formula; space group; system; method; remark; highest zone-center phonon frequency [cm⁻¹]; measured
SbTe; I4/mmm; -; HSE06; without LO-TO splitting; 151; -
B1 Cl2 K1 O3 Zn2; R32; (0001) biaxial strain, ε = -0.75%; HSE06; without LO-TO splitting; 1297; -
Ca3 Mo1 O6; R-3; -; PBEsol; without LO-TO splitting; 765; -
As4 Ni1 Zr2; P-4m2; -; PET-OMat-S (machine-learned potential); without LO-TO splitting; 286; -
WN2; P-6m2; +2.4% biaxial strain in the (10-10) plane; r²SCAN; without LO-TO splitting; 958; -
Mn2 O1 Se1; I-42d; -; PBEsol; "not the ground state; without LO-TO splitting"; 416; -
NbAu4; I4/m; -0.8% uniaxial strain along [001]; r²SCAN; without LO-TO splitting; 158; -
hexagonal MoP; -; [11-20], [1-100] shear strain component = +1.5%; HSE06; without LO-TO splitting; 424; unstrained MoP (P-6m2): highest zone-centre phonon = 409 cm⁻¹ (single crystal, Raman at room temperature)
Ge1 In1 Mn2; P4/mmm; -; HSE06; "doubtful: it relaxed to a cell whose proportions differ from the given one's by over 8%; without LO-TO splitting"; 176; -
B2 Mo1; Pmmn; -; PBEsol; without LO-TO splitting; 770; -
Ba1 O3 Sb1; C2/m; at the lattice parameters of BaBiO₃; r²SCAN; without LO-TO splitting; 547; unstrained Ba1 O3 Sb1 (breathing-distorted cubic perovskite, Fm-3m): highest zone-centre phonon = 672 cm⁻¹ (powder, Raman scattering)
FrAgCu2Se2; C2/m; +2% biaxial strain in the (010) plane; PBEsol; without LO-TO splitting; 332; -